1. WMoSe2Te2 in P-6m2, Sb substituting for Se, 25% Sb: LDA (remark: doubtful) net spin moment of the cell 0.109 μB, largest spin moment on one atom 0.067 μB
2. orthorhombic BeZn2F6 (beryllium zinc fluoride) in C222: r²SCAN density 2.528 g/cm³, mean distance to the nearest neighbour 1.702 Å, lattice constant a 5.800 Å, lattice constant b 9.324 Å, lattice constant c 6.165 Å, mean distance from Be to its 4 nearest neighbours 1.548 Å
3. Cr3S4-type Co3Se4 (001), 10.6 Å thick layer: GGA-PBEsol density of states within about 0.2 eV of the Fermi level 0.908 states/eV per atom, largest spin moment on one atom 0.000 μB
4. trigonal Fe2Si (iron silicide) in P-3m1, (10-10) surface plane, 6.8 Å thick layer: GGA-PBE calculated band gap 0.00 eV
5. LiAlO2 in P41212, (001) surface, 6.3 Å film: GGA-PBEsol electron affinity 2.52 eV
6. PbCrO4 in Cmmm: PET-OMat-S (machine-learned potential) (remark: without LO-TO splitting) highest zone-center phonon 656 cm⁻¹; vs experiment: PbCrO4 (P21/c): highest zone-centre phonon 879 cm⁻¹ (295 K, Raman scattering)
7. trigonal Ge2InSbSe5 in P3m1, neutral Se monovacancy (V_{Se}) (site 1 of 5), 36-site supercell: LDA calculated gap between filled and empty levels 0.000 eV
8. Ti3Co3Ge2Si in P3, neutral Ge vacancy (next to 3 Co and 6 Ti), 27-atom cell, from the pure elements: PET-MAD-S 1.6 (machine-learned potential) formation energy 2.91 eV
9. 2H-WTe2 in P6_3/mmc: LDA electron effective mass 0.43 electron masses
10. PdTa2Te2SSe3, sheet: GGA-PBE mean distance to the nearest neighbour 2.546 Å, height between the outermost atoms 3.584 Å, lattice constant a 3.434 Å, lattice constant b 19.44 Å, mean distance from S to its 3 nearest neighbours 2.445 Å, mean distance from Te to its 3 nearest neighbours 2.780 Å
11. monoclinic ordered Hf0.5Ti0.5O2 (001) in P2/c, 5.1 Å thick layer: revPBE (remark: doubtful: it includes the strain energy of another functional's geometry) surface energy 0.95 J/m²
12. rhombohedral InVC2 (indium vanadium carbide) in R3m, neutral F at an interstitial site (F_{i}), relative to the pure elements, supercell of 28 atoms: GGA-PBEsol formation energy -0.61 eV